Simulation summary

## B3NP2 (Imm2, no. 44), (100)-oriented surface, t_film = 9.0 Å
HSE06@PBE results
electron affinity: 4.2 eV

## Y3TaO7 (Cmcm, no. 63)
HSE06@PBE results
theoretical band gap: 5.4 eV

## ordered NiP0.5As0.5 (C2/m, no. 12)
GGA-PBEsol results
theoretical band gap: 0.0 eV

## iron (Fm-3m, no. 225)
GGA-PBEsol results
remark: doubtful
volume: 10 Å³/atom
experimental value: Fe (Im-3m): volume 11.76 Å³/atom (298 K, diffraction)

## ScAuSi (P-62m, no. 189)
vdW-DF2 results
density of states within about 0.4 eV of the Fermi level: 0.299 states/eV per atom

## TiCoNiSi6 (P3m1, no. 156), neutral Ti-on-Ni antisite, relative to the pure elements, supercell of 36 atoms
PET-OMat-S (machine-learned potential) results
formation energy: 2.3 eV

## GeSi2 (Cm, no. 8), neutral vacant Ge site (site 4 of 4), supercell size: 36 atoms, chemical potential limit: Ge-rich
GGA-PBEsol results
remark: doubtful: it includes the strain energy of another functional's geometry
formation energy: 3.4 eV

## rutile-type iridium dioxide, (100)-oriented surface, t_film = 6.7 Å
GGA-PBEsol results
density of states within about 0.2 eV of the Fermi level: 0.781 states/eV per atom

## CsRbNaScF6 (F-43m, no. 216), Ba replacing Cs, sublattice concentration 1/4
GGA-PBEsol results
lattice constant a: 8.653 Å
mean distance from the doped site to its 12 nearest neighbours: 2.883 Å
change in volume per atom: -1.454 %

## BiGaO3 (R3c, no. 161), neutral Bi-on-Ga antisite, 30 atoms/cell
GGA-PBE results
mean outward shift of the defect site's first shell of neighbours: 0.253 Å
largest shift of a host atom: 0.336 Å

## indium (Im-3m, no. 229), (001)-oriented surface, t_film = 5.7 Å
GGA-PBE results
density of states within about 0.2 eV of the Fermi level: 0.603 states/eV per atom

## wurtzite InN (P63mc), (10-10) surface, 6.2 Å film
r²SCAN results
electron affinity: 4.5 eV
experimental value: InN (P63mc): electron affinity 5.8 eV

## HfAlN2 (P-3m1)
PET-OMat-S (machine-learned potential) results
volume: 10 Å³/atom

## FeCo3 (P-6m2, no. 187), (11-20)-oriented surface, t_film = 4.9 Å
CHGNet 0.3.0 (machine-learned potential) results
surface energy: 1.8 J/m2

## rock-salt tantalum monocarbide, (110)-oriented surface, t_film = 11.1 Å
GGA-PBE results
theoretical band gap: 0.0 eV

## MgLiP (P-62m, no. 189), (10-10)-oriented surface, t_film = 22.7 Å
RPBE results
electron affinity: 3.3 eV